DFT results

r2SCAN predicts that V4Mn2Al3C3 in C2/c has a volume of 11.7 Å³ per atom.

r2SCAN+U+rVV10 predicts that Cs2TlCrBr6 in Fm-3m has an energy above hull of 21 meV/atom, a density of 4.76 g/cm³ and a formation energy with spin-orbit coupling of -1.420 eV/atom.

Experiment gives MgV2O4 (Fd-3m) a volume of 10.66 Å³/atom (diffraction). r2SCAN+U predicts that MgV2O4 in P1 has a volume of 10.7 Å³ per atom.

r2SCAN+rVV10 shifted to the HSE06 gap predicts that PdGa2Br6Cl2 in C2/m has a refractive index at 589 nm (at 36° from c) of 1.88, a refractive index at 589 nm (along b) of 2.06 and a refractive index at 589 nm (at 39° from a) of 2.22.

r2SCAN predicts that Mg3Ni4Sn2 in P-3m1 (remark: metallic, and in good metals electrons carry most of the heat) has a bulk over shear modulus of 2.24, a longitudinal sound speed of 5.08 km/s, a transverse sound speed of 2.69 km/s, a mean sound speed of 3.00 km/s, a Debye temperature of 364 K and a minimum lattice thermal conductivity of 0.96 W/(m K).

r2SCAN+U predicts that Sr2FeWO6 in P21/c has a distance to the next valence band of its spin of 0.00 eV.

r2SCAN gives the 119Sn Mössbauer resonance in Ti4Zn3Sn in Pmma an isomer shift against CaSnO3 or SnO2 (Sn) of 1.61 mm/s, a quadrupole splitting (Sn) of 1.15 mm/s, a field gradient Vzz (Sn) of -13.4 ×10²¹ V/m² and a field gradient's asymmetry (Sn) of 0.43.

r2SCAN+rVV10 gives Ba4BiTe3 in Pm-3m a unscreened plasma energy of free electrons of 1.76 eV, a lowest plasmon of 0.79 eV, a width of clear window above plasmon of 0.25 eV, a sunlight absorbed by an opaque piece of 80 %, a daylight through a 10 nm film of 77 % and a mean interband ε2 from 800 to 2500 nm of 0.84.

r2SCAN gives LaIrSn2 in Cmcm a states at the Fermi level per eV per atom of its element (La 5d) of 0.53, a states at the Fermi level per eV per atom of its element (La 4f) of 0.089, a states at the Fermi level per eV per atom of its element (Ir 5d) of 0.42, a states at the Fermi level per eV per atom of its element (Sn 5s) of 0.044 and a states at the Fermi level per eV per atom of its element (Sn 5p) of 0.26.

r2SCAN+rVV10 predicts that Rb3LiU3Se8 in R-3m has a site moments (U) of 2.01 μB.

r2SCAN gives Cu2C3S3 in P-1 an elastic constant (C11) of 53.1 GPa, an elastic constant (C12) of 41.8 GPa, an elastic constant (C13) of 35.8 GPa, an elastic constant (C22) of 177 GPa, an elastic constant (C23) of 58.3 GPa and an elastic constant (C33) of 192 GPa.

r2SCAN gives SmPd3S4 in Pm-3n a bulk modulus of 114 GPa.

r2SCAN predicts that Co2Ta11Se8 in Pnnm has a shear modulus of 46.8 GPa, a Young's modulus of 119 GPa, a Poisson ratio of 0.27, a density of 11.2 g/cm³, a hydrostatic bulk modulus of 84.8 GPa and a universal anisotropy index of 0.29.

r2SCAN gives H-NdBO3 an elastic constant (C45) of -1.8 GPa, an elastic constant (C46) of -8.0 GPa and an elastic constant (C56) of -16.6 GPa.

r2SCAN predicts that BaMnS3 in C2/c has an electron density of states mass of 1.6 m_e, an effective density of conduction states at 300 K of 4.8e+19 per cm³, a distance to the next conduction band of its spin of 0.06 eV, a hole mass of 1.2 m_e, a hole density of states mass of 1.7 m_e and an effective density of valence states at 300 K of 5.7e+19 per cm³.

r2SCAN+rVV10 shifted to the HSE06 gap predicts that C18H15NO6 in P-1 has a refractive index at long wavelengths of 1.72, an electronic permittivity of 2.96, a refractive index at 589 nm of 1.76, a birefringence at long wavelengths of 0.240, a birefringence at 589 nm of 0.272 and a Abbe number of 28.

r2SCAN gives ThAu2Si2 in I4/mmm an electrons per atom (filled shells, Th 6d) of 2.8, a band centre from the Fermi level (filled shells, Th 6d) of -3.54 eV, an electrons per atom (filled shells, Th 5f) of 0.6, a band centre from the Fermi level (filled shells, Th 5f) of -2.03 eV, an electrons per atom (filled shells, Au 5d) of 9.5 and a band centre from the Fermi level (filled shells, Au 5d) of -6.03 eV.

r2SCAN+rVV10 gives C16H11AgF2N3O2P in P-1 an electrons per atom (filled shells, Ag 4d) of 9.8, a band centre from the valence band top (filled shells, Ag 4d) of -2.04 eV, an electrons per atom (filled shells, C 2p) of 2.7, a band centre from the valence band top (filled shells, C 2p) of -5.38 eV, an electrons per atom (filled shells, P 3p) of 1.1 and a band centre from the valence band top (filled shells, P 3p) of -6.12 eV.

r2SCAN gives Ta6NiRh in Pm-3 a calculated band gap of 0.00 eV.

r2SCAN predicts that the 119Sn Mössbauer resonance in Ru3Sn2S2 in R-3m has a mean isomer shift against CaSnO3 or SnO2 of 1.91 mm/s.

r2SCAN predicts that Fe3Al2Si3 in P-1 has an electron mass (at 28° from a) of 1.8 m_e, an electron mass (at 7° from c) of 4.4 m_e and an electron mass (at 15° from the normal to the ac plane) of 9.2 m_e.

r2SCAN gives Ca2Ni3RhAs4 in P-4m2 a resistivity times mean free path along worst axis of 32.6 ×10⁻¹⁶ Ω m².

r2SCAN predicts that CoSnS in Pmn21 has a mean interband ε2 from 800 to 2500 nm of 14.

r2SCAN predicts that SrCa2Ag in Cmcm has a bulk modulus of 21 GPa.